Calculated properties

- AlRu2Nb (P4/mmm): MACE-MPA-0 (machine-learned potential) C44 107.3 GPa, VRH Poisson's ratio 0.304, longitudinal wave speed cL in a polycrystal 6.846 km s⁻¹, vt (polycrystal) 3.631 km s⁻¹, Debye temperature from elastic constants 490.4 K
- rock-salt ScN: PBEsol lattice parameter along the a axis 4.466 Å, ρ 4.397 g/cm^3, average nearest-neighbor distance 2.233 Å, shortest interatomic distance d_min 2.233 Å; vs observed: a = 4.501 Å (rock-salt, relaxed), density 4.21 g/cm³ (cubic, theoretical density)
- Ti2ZrC3 (P-3m1), C-site P (PC) (next to 3 Ti and 3 Zr), 1 out of 12: PET-OMAD-S (machine-learned potential) substitution energy 0.3 eV
- ordered LiTa0.5Nb0.5O3 (R-3): PBE C13 96.97 GPa, C33 276.4 GPa, C44 110.8 GPa, VRH Poisson's ratio 0.219, longitudinal wave speed cL in a polycrystal 6.819 km s⁻¹, vt (polycrystal) 4.092 km s⁻¹
- ordered ZrGa0.25Al0.75 (Pmmm): MACE-MPA-0 (machine-learned potential) ΔEf -0.5 eV per atom
- WMo3SeTe7 (Pm): vdW-DF-cx (remark: doubtful: it includes the strain energy of another functional's geometry) ΔEf -0.2 eV per atom
- hexagonal GaTe: SevenNet-0 (machine-learned potential) (remark: doubtful: it includes the strain energy of another functional's geometry) ΔEf -0.4 eV per atom; vs observed: GaTe (C2/m): formation enthalpy -78.8 kJ/mol, or -0.40835 eV/atom (298 K, calorimetry)
- PtLi2H4 (I4/mmm): PBEsol conduction-band effective mass 0.36 mₑ
- Ta3Ge5Si (C2), Ta-site Hf (HfTa) (next to 7 Ge and 3 Si), 1 out of 9: r2SCAN substitution energy -0.7 eV
- Pd2W3GeSi3 (Fmm2): TPSS (remark: doubtful: it includes the strain energy of another functional's geometry) ΔEf 0.1 eV per atom
- Ga2CdO4 spinel, neutral Ga vacancy (VGa), 28-site supercell: AM05 total spin moment per cell 3 μ_B, largest atomic spin magnetic moment 0.411 μ_B
- WMoSe3Te (Imm2), neutral W vacancy (next to 2 Se and 4 Te), 24-atom cell, from the pure elements: optB88-vdW (remark: doubtful: it includes the strain energy of another functional's geometry) energy of formation 2.3 eV
- As4P (Cm), neutral As vacancy (VAs) (site 4 of 8), 30-site supercell: PBE+D3(BJ) avg. 1NN radial relaxation around the defect (+ outward, − inward) 0.094 Å, greatest distance moved by any host atom 0.231 Å
- ZrTiSi4 (Amm2), (010) surface, 5.4 Å film: LDA workfunction 4.6 eV
- GaAlAsBi (R3m): PET-OMat-S (machine-learned potential) lowest zone-center optical phonon frequency (negative if imaginary) 42.50 cm^-1
- InBi2SbTe6 (Pm), isolated sheet, 1-layer slab: PBE+D3(BJ) cleaving energy 0.5 J/m^2
- RhLi (P-6m2), (11-20) facet, thickness t = 3.9 Å: PBEsol specific surface energy 1.8 J/m^2
- ordered Mg0.6Hg0.4S0.4Te0.6 (Cm): LDA ΔEf -0.7 eV per atom
- 1T-PtSe2 (P-3m1), sheet, 1 layer: LDA computed VBM–CBM gap 1.3 eV; vs observed: PtSe2 (1T monolayer, P-3m1): band gap 1.9 eV (monolayer, film, 8.5 K, scanning tunneling spectroscopy)
- NbTi3Si4 (Pmmm): PW91 computed VBM–CBM gap 0.0 eV
- Si2CGe (P-4m2), C-site N (NC), 1 out of 8: PBEsol DOS within ~0.4 eV of EF 0.193 states/eV per atom
- V2TaTiO8 (P2/m): PBE V/N 11 Å³ per atom
- Ga5InP3SbAs2 (Pm): PBEsol V/N 23 Å³ per atom
- CoRh (P-6m2), neutral N interstitial (N_i), 36-site supercell: PBE DOS within ~0.4 eV of EF 1.160 states/eV per atom, spin polarization near the Fermi level -21.09 %, largest atomic spin magnetic moment 1.992 μ_B
- Ba3HfNb2O9 (P4/mmm), neutral O vacancy (site 4 of 4), 30-atom cell, from the pure elements: vdW-DF-C09 (remark: doubtful: it includes the strain energy of another functional's geometry) energy of formation 7.3 eV
- θ-CuAl2, (101) facet, thickness t = 9.5 Å: PBE DOS within ~0.2 eV of EF 0.396 states/eV per atom
- GeSb2Se2Te2 (R3m), isolated sheet, 2L: HSEsol (remark: doubtful) conduction band minimum below the vacuum level 5.8 eV
- AlGa2N3 (P3m1), (11-20) facet, thickness t = 4.7 Å: PBEsol valence band maximum below the vacuum level 5.5 eV
- ordered PbZr0.5Ti0.5O3 (P4mm), O-site N (NO) (next to 1 Zr), 1 out of 18: r2SCAN+rVV10 (remark: doubtful) total spin moment per cell 1 μ_B, largest atomic spin magnetic moment 0.520 μ_B
- SrTiO3 (P4/mmm), neutral Ti vacancy, under +1.5% of biaxial strain in the (001) plane, 30-atom cell: PBEsol avg. 1NN radial relaxation around the defect (+ outward, − inward) 0.114 Å, greatest distance moved by any host atom 0.172 Å
- VMoS4 (P-6m2), vanadium-site Sb (Sb_V), 1 out of 4: SCAN DOS within ~0.4 eV of EF 0.140 states/eV per atom, spin polarization near the Fermi level 0.04 %, total spin moment per cell 3.746 μ_B, largest atomic spin magnetic moment 1.213 μ_B
- MgAgAs-type SnAuLu, (110) facet, thickness t = 7.1 Å: r2SCAN (remark: doubtful: it includes the strain energy of another functional's geometry) specific surface energy 1.4 J/m^2